compound & symmetry & method & remark & ΔE$_f$ [eV atom⁻¹] & experimental value \\
\hline
chalcostibite CuSbS2 & Pnma & PET-MAD-S 1.6 (machine-learned potential) & - & -0.34 & formation enthalpy -126.9 kJ/mol (powder, 298 K, EMF with a Cu+ solid electrolyte) \\
Sn$_2$Au$_3$Mg$_8$ & Cmmm & r2SCAN-L & doubtful: it includes the strain energy of another functional's geometry & -0.33 & - \\
Ir$_3$Co$_5$RhTi$_3$ & P2/m & PET-OMat-S (machine-learned potential) & - & -0.47 & - \\
Ti$_3$Te$_2$ & I4/mmm & HSE06+D3(BJ) & doubtful: it includes the strain energy of another functional's geometry & -0.63 & - \\